Calculated properties

[r2SCAN] VHfS4 (No. 82): total magnetic moment per atom = 0.17 μB/atom
[N12] chromium diarsenide (No. 34), 2.5 GPa: total magnetic moment per atom = 0.00 μB/atom
[r2SCAN] Cr3Au5 (No. 65), 4 GPa (remark: not the ground state): total magnetic moment per atom = 1.58 μB/atom
[HSE06] LiLa2FeO6 (No. 148), -0.75% axial strain in the [0001] direction (remark: not the ground state): total magnetic moment per atom = 0.30 μB/atom
[r2SCAN] Ba2PtNiO6 (No. 148), cell parameters taken from Sr2PtNiO6 (remark: doubtful): total magnetic moment per atom = 0.14 μB/atom
[r2SCAN] Tl2MnNiF7 (No. 74): total magnetic moment per atom = 0.18 μB/atom
[r2SCAN] L21 TiFe2Ga, -0.75% isotropic strain within the (001) plane (remark: doubtful): total magnetic moment per atom = 0.91 μB/atom
[mTASK] CoAg4Cu3 (P3m1): total magnetic moment per atom = 0.25 μB/atom
[HSE06] Rb2CsRuF6 (Fm-3m): total magnetic moment per atom = 0.10 μB/atom
[B3LYP] KRbNaHoF6 (No. 131): total magnetic moment per atom = 0.40 μB/atom
[optB88-vdW] V3Zn (No. 221), FM spin arrangement (remark: doubtful): total magnetic moment per atom = 0.17 μB/atom
[HISS] Sc2CoPb (No. 123) (remark: doubtful): total magnetic moment per atom = 0.18 μB/atom
[PBEsol] Fe5Pt6Pd (No. 65), collinear AFM, moments changing sign from one (100) plane to the next: total magnetic moment per atom = 0.00 μB/atom
[LDA (VWN)] MnPd2Li (No. 225), cell parameters taken from MnPd2Ga: total magnetic moment per atom = 1.12 μB/atom
[LDA] Fe5Pt4Ni (P4/mmm): total magnetic moment per atom = 1.59 μB/atom
[optB88-vdW] CsFe2As2 (No. 139): total magnetic moment per atom = 0.29 μB/atom
[r2SCAN] PuIr3B2 (P6/mmm), +2.4% biaxial strain in the (0001) plane, other dimensions held: total magnetic moment per atom = 0.89 μB/atom
[r2SCAN] Ba2DyBiO6 (No. 225), 8 GPa: total magnetic moment per atom = 0.50 μB/atom
[r2SCAN] Ba2FeF6 (No. 139), collinear AFM, moments changing sign from one (101) plane to the next: total magnetic moment per atom = 0.00 μB/atom
[AM05] BaMoSe3 (No. 194): total magnetic moment per atom = 0.26 μB/atom
[PBEsol+SOC] CoPt2 (Immm), spins up-up-down-down: total magnetic moment per atom = 0.00 μB/atom
[OFR2] Co5Ir (P4/mmm), -1.5% biaxial strain in the (001) plane, other dimensions held: total magnetic moment per atom = 1.32 μB/atom
[PBEsol] Al4Co5 (No. 139): total magnetic moment per atom = 0.51 μB/atom
[r2SCAN] BaSrRu2O6 (No. 44): total magnetic moment per atom = 0.40 μB/atom
[HSE06] XA-type Fe2CoSi (remark: doubtful: the run may have ended in a false, metastable or unconverged electronic or spin state): total magnetic moment per atom = 1.51 μB/atom [measured: saturation moment per atom = 1.22 μB (polycrystal, 5 K, SQUID magnetometry at 5 T)]
[PBEsol] GdSbO4 (No. 88): total magnetic moment per atom = 1.17 μB/atom
[r2SCAN] RbCrI3 (No. 12), collinear AFM, moments changing sign from one (001) plane to the next: total magnetic moment per atom = 0.00 μB/atom
[r2SCAN] CoPtCu3Al3 (No. 99), cell parameters taken from CoPtNi3Al3: total magnetic moment per atom = 0.08 μB/atom
[TASK] Mn3FePd4 (No. 123) (remark: not the ground state): total magnetic moment per atom = 2.19 μB/atom
[TM] Co8Ni (No. 139): total magnetic moment per atom = 1.61 μB/atom
[r2SCAN] Mg3MnO4 (Pmmm), +1.6% biaxial strain in the (010) plane: total magnetic moment per atom = 0.00 μB/atom
[PBEsol] Pb2Cr3As2O2 (No. 119), -2% isotropic strain within the (001) plane: total magnetic moment per atom = 0.37 μB/atom